DFT results

Crystal, Symmetry, System, Method, Remark, Result, experimental value
YIn2GaN4, I4/mmm, -, LDA, doubtful, density of states within about 0.2 eV of the Fermi level 0.011 states/eV per atom, -
HfTiN2, P4/mmm, -1% biaxial strain in the (001) plane, GGA-PBEsol, -, "density of states within about 0.2 eV of the Fermi level 0.392 states/eV per atom; mean Fermi velocity 7.514 10⁵ m/s; energy relative to the unstrained cell 4.736 meV/atom; mean in-plane stress, positive in tension -7.200 GPa", -
ordered PtSn₀.₅Si₀.₅, Pmn2₁, under biaxial strain of +2% in the (001) plane, GGA-PBE, -, density of states within about 0.2 eV of the Fermi level 0.301 states/eV per atom, -
IrPtSi2, Pmn21, -, RPBE, -, density of states within about 0.2 eV of the Fermi level 0.135 states/eV per atom, -
Ni₂Cu₃, C2/m, -2% uniaxial deformation along [100], GGA-PBEsol, "doubtful: the average over energy may be far from the value at the Fermi level itself, and can even change the other way", density of states within about 0.2 eV of the Fermi level 0.806 states/eV per atom, -
TiN, Fm-3m, on the lattice of ZrN, r²SCAN+SOC, -, density of states within about 0.2 eV of the Fermi level 0.589 states/eV per atom; mean Fermi velocity 5.431 10⁵ m/s, -
cubic Laves phase lanthanum dialuminide, -, -, WC, -, density of states within about 0.2 eV of the Fermi level 0.640 states/eV per atom, -
Ti₃Se₄Te₂, P-3m1, -, LDA, -, density of states within about 0.2 eV of the Fermi level 0.424 states/eV per atom, -
tin(II) selenide (SnSe), P6₃/mmc, -, LDA, -, density of states within about 0.2 eV of the Fermi level 0.184 states/eV per atom; mean Fermi velocity 6.229 10⁵ m/s, -
ScP₂S₄I, P4/mmm, under 1.5 GPa pressure, r²SCAN, -, density of states within about 0.2 eV of the Fermi level 0.263 states/eV per atom, -
iron (Fe), Im-3m, under biaxial strain of +1.6% in the (001) plane, GGA-PBE, -, density of states within about 0.2 eV of the Fermi level 0.885 states/eV per atom; mean Fermi velocity 4.352 10⁵ m/s; spin polarisation near the Fermi level 46.13 %; largest spin moment on one atom 2.108 μB, "unstrained Fe (Im-3m): ordered moment = 2.2 μB (for Fe, neutron scattering)"
Cu₂AgSn, Fm-3m, "+2.25% biaxial strain in (001), no Poisson relaxation", GGA-PBEsol, -, "density of states within about 0.2 eV of the Fermi level 0.225 states/eV per atom; mean Fermi velocity 11.81 10⁵ m/s; energy relative to the unstrained cell 10.50 meV/atom; mean in-plane stress, positive in tension 4.796 GPa", -